Calculated properties

According to r2SCAN, the (110) surface of Ti3GaO in Cmcm (5.9 Å film) has a theoretical E_gap of 0.00 eV. Experimentally, bulk Ti3GaO (Cmcm) has a band gap of 0 eV (metallic, no gap).
According to PBEsol, a (100)-oriented dititanium carbide surface in Pnma, no. 62 (5.0 Å thin film) has a theoretical E_gap of 0.00 eV.
According to LDA, TlBO3 in R-3c has a theoretical E_gap of 0.66 eV.
At the HISS level, a (110)-oriented Pd5Ge surface in C2/m, no. 12 (8.9 Å thin film) shows a theoretical E_gap of 0.00 eV.